DFT results

| formula | symmetry | case | theory | result | measured |
|---|---|---|---|---|---|
| rutile GeO2 | P42/mnm | - | PBEsol | a-axis lattice constant 4.426 Å; c 2.887 Å; calculated density 6.144 g cm⁻³; average nearest-neighbor distance 1.885 Å; shortest interatomic distance 1.885 Å | a = 4.395, c = 2.859 Å (rutile), density 6.239 g/cm³ (α, tetragonal, 293 K) |
| NiCoFe2 | P4/mmm | - | LDA | a-axis lattice constant 2.850 Å; c 5.205 Å; calculated density 9.009 g cm⁻³; average nearest-neighbor distance 2.398 Å; shortest interatomic distance 2.397 Å | - |
| TlSe | I4/mcm | point defect S_Se, 1-in-16 replacement | LDA | a-axis lattice constant 7.816 Å; c 6.880 Å; avg. dopant–NN distance (2 neighbors) 2.568 Å; volume change per atom -0.445 % | - |
| AlInAsSb | Pmm2 | - | PBEsol | a-axis lattice constant 4.299 Å; b lattice parameter 4.342 Å; c 6.106 Å | - |
| Ga8Te2Se3S3 | P3m1 | - | PBE+D3(BJ) | a-axis lattice constant 3.791 Å; c 31.70 Å | - |
| NiCaGeH | P4/nmm | - | PBEsol | a-axis lattice constant 3.941 Å; c 7.547 Å; calculated density 4.884 g cm⁻³; average nearest-neighbor distance 2.300 Å; shortest interatomic distance 2.278 Å | a = 4.004, c = 7.765 Å (diffraction) |
| YSc2N3 | Immm | - | PBEsol | a-axis lattice constant 3.247 Å; b lattice parameter 4.625 Å; c 9.766 Å; calculated density 5.001 g cm⁻³; average nearest-neighbor distance 2.253 Å; shortest interatomic distance 2.224 Å | - |
| monoclinic GaAlO3 | C2/m | - | LDA | a-axis lattice constant 11.91 Å; b lattice parameter 2.939 Å; c 5.683 Å | - |
| alpha-Ti3C2Si | - | point defect O_C, 1-in-16 replacement | r²SCAN | a-axis lattice constant 3.060 Å; c 17.68 Å; avg. dopant–NN distance (6 neighbors) 2.158 Å; volume change per atom -0.475 % | - |
| Al2NAs | P-4m2 | - | PBEsol | a-axis lattice constant 3.510 Å; c 5.060 Å; calculated density 3.806 g cm⁻³; average nearest-neighbor distance 2.081 Å; Al–neighbour distance averaged over the 2 closest atoms 1.980 Å | - |
| Rb2Mg2SbBi | P4mm | point defect Ag_Mg, 1-in-8 replacement | PBE | a-axis lattice constant 4.934 Å; c 8.787 Å; avg. dopant–NN distance (4 neighbors) 3.017 Å; volume change per atom -0.674 % | - |
| ZnPd | R-3m | - | PBEsol | a-axis lattice constant 2.861 Å; c 11.99 Å; calculated density 10.07 g cm⁻³; average nearest-neighbor distance 2.592 Å; Pd–neighbour distance averaged over the 12 closest atoms 2.726 Å | - |
| Fe2PtNi9 | P-3m1 | - | PBE | a-axis lattice constant 5.073 Å; c 6.195 Å; calculated density 10.04 g cm⁻³; average nearest-neighbor distance 2.494 Å; shortest interatomic distance 2.473 Å | - |
| MoWO6 | Amm2 | - | rev-vdW-DF2 | a-axis lattice constant 3.763 Å; b lattice parameter 3.778 Å; c 14.32 Å; calculated density 6.128 g cm⁻³; average nearest-neighbor distance 1.812 Å; mean interlayer distance 7.161 Å | - |
| RuWTa2 | P4/mmm | point defect Mo_Ta, 1-in-16 replacement | PBEsol | a-axis lattice constant 3.170 Å; c 6.349 Å; avg. dopant–NN distance (8 neighbors) 2.738 Å; volume change per atom -0.348 % | - |
| CdAs2 | I4122 | point defect Se_As, 1-in-16 replacement | r²SCAN | a-axis lattice constant 8.017 Å; c 4.802 Å; avg. dopant–NN distance (4 neighbors) 2.689 Å; volume change per atom 1.148 % | - |
| GeSi5 | C2/m | - | PBEsol | a-axis lattice constant 14.39 Å; b lattice parameter 3.860 Å; c 9.231 Å; lattice parameter β (conventional cell) 106.0 deg | - |
| CuPt-ordered In2AsSb | R3m | point defect Hg_In (next to 1 As and 3 Sb), 1-in-14 replacement | PBEsol | a-axis lattice constant 4.433 Å; c 22.05 Å; avg. dopant–NN distance (4 neighbors) 2.712 Å; volume change per atom -0.461 % | - |
| Li3Sb | P63/mmc | point defect Mg_Li (9-fold site), with 16.7% magnesium | LDA | a-axis lattice constant 4.712 Å; c 8.200 Å; avg. dopant–NN distance (9 neighbors) 2.959 Å; volume change per atom 7.674 % | - |
| Bi2MnTe4 | R-3m | point defect Pb_Mn, 1-in-4 replacement | PBE+D3(BJ) | a-axis lattice constant 4.330 Å; c 40.39 Å; avg. dopant–NN distance (6 neighbors) 3.128 Å; volume change per atom 2.464 % | - |
| PdPtSi | I-4m2 | - | PBEsol | a-axis lattice constant 4.035 Å; c 5.589 Å | - |
| SbGaSe2Te | - | 2D sheet | PBEsol | a-axis lattice constant 3.912 Å; average nearest-neighbor distance 2.750 Å; thickness d from the bottommost to the topmost atom 6.583 Å; Te–neighbour distance averaged over the 3 closest atoms 2.919 Å | - |
| Ti2CN | P4/mmm | point defect Nb_Ti (next to 2 C and 4 N), 1-in-16 replacement | PBE | a-axis lattice constant 3.040 Å; c 4.296 Å; avg. dopant–NN distance (6 neighbors) 2.180 Å; volume change per atom 0.814 % | - |
| Ti4BNS2 | P-3m1 | C substituting for N, 1 in 4 | PBEsol | a-axis lattice constant 3.195 Å; c 11.14 Å; avg. dopant–NN distance (6 neighbors) 2.133 Å; volume change per atom 0.346 % | - |
| GaInAs2 | P3m1 | point defect Ge_As (next to 3 Ga and 1 In), 1-in-18 replacement | PBE | a-axis lattice constant 4.210 Å; c 6.966 Å; avg. dopant–NN distance (4 neighbors) 2.540 Å; volume change per atom 0.016 % | - |
| AlSb | - | point defect Pb_Al, with 12.5% lead | PBEsol | a-axis lattice constant 6.251 Å; avg. dopant–NN distance (4 neighbors) 2.906 Å; volume change per atom 4.069 % | - |
| Sn3SeTe2 | P-3m1 | point defect N_Se, 1-in-4 replacement | PBEsol | a-axis lattice constant 4.311 Å; c 10.71 Å; avg. dopant–NN distance (6 neighbors) 2.820 Å; volume change per atom -1.782 % | - |
| MgRbBO3 | P63/mmc | - | r²SCAN | a-axis lattice constant 5.334 Å; c 5.656 Å | - |
| Cd4S3Se | P3m1 | - | r²SCAN | a-axis lattice constant 4.210 Å; c 13.71 Å | - |
| wurtzite BAs | P63mc | point defect S_As, 1-in-18 replacement | PBE | a-axis lattice constant 3.389 Å; c 5.563 Å; avg. dopant–NN distance (4 neighbors) 2.026 Å; volume change per atom -0.789 % | - |
| TiMgN2 | Pnma | point defect O_N (next to 2 Mg and 3 Ti), 1-in-16 replacement | r²SCAN | a-axis lattice constant 6.055 Å; b lattice parameter 4.263 Å; c 7.086 Å; avg. dopant–NN distance (5 neighbors) 2.118 Å; volume change per atom -0.073 % | - |
| VTi3C2N2 | R3m | point defect S_C (next to 3 Ti and 3 V), with 12.5% sulfur | PBEsol | a-axis lattice constant 3.006 Å; c 29.48 Å; avg. dopant–NN distance (6 neighbors) 2.311 Å; volume change per atom 3.071 % | - |